First-principles data

NaBa4CuC2O10 (I-42m), neutral O interstitial, 36-atom cell by HSE06 hybrid DFT → maximum atomic displacement in the host lattice 0.853 angstrom
ReFe (Pmma) by MS-PBEl → DOS within ~0.4 eV of EF 0.928 states/eV per atom
NbW4S8Se2 (Cm), neutral W antisite on the Se site (site 1 of 2), 30-atom cell by HSE06 hybrid DFT (remark: doubtful: the average over energy may be far from the value at the Fermi level itself, and can even change the other way) → DOS within ~0.4 eV of EF 0.144 states/eV per atom
CoNiInSb (Pmma) by HSE06 hybrid DFT (remark: doubtful) → formation enthalpy -0.1 eV per atom
tetragonal tungstia (P4/ncc), substitutional Au impurity at the W site, 1 in 8 by GGA-PBEsol (remark: doubtful) → total spin magnetic moment of the cell 0.332 μB, largest atomic spin magnetic moment 0.045 μB
CuO (Fm-3m) by GGA-PBEsol → isotropic Poisson ratio (VRH) 0.408, aggregate compressional wave velocity VP 5.993 km/s, vt (polycrystal) 2.359 km/s, Debye temperature from elastic wave velocities 381.0 K [measured: CuO (C2/c): Poisson's ratio 0.31 (polycrystal, measured elastic data extrapolated to full density), Debye temperature 390 K (calorimetric, low-temperature heat capacity)]
Cu2ZrF8(101) (I422), 14.1 Å film by r²SCAN+D3(BJ)-ATM → largest atomic spin magnetic moment 0.786 μB
Ba8ZnGa2 (C2/m) by r²SCAN+D4 → DOS within ~0.4 eV of EF 0.939 states/eV per atom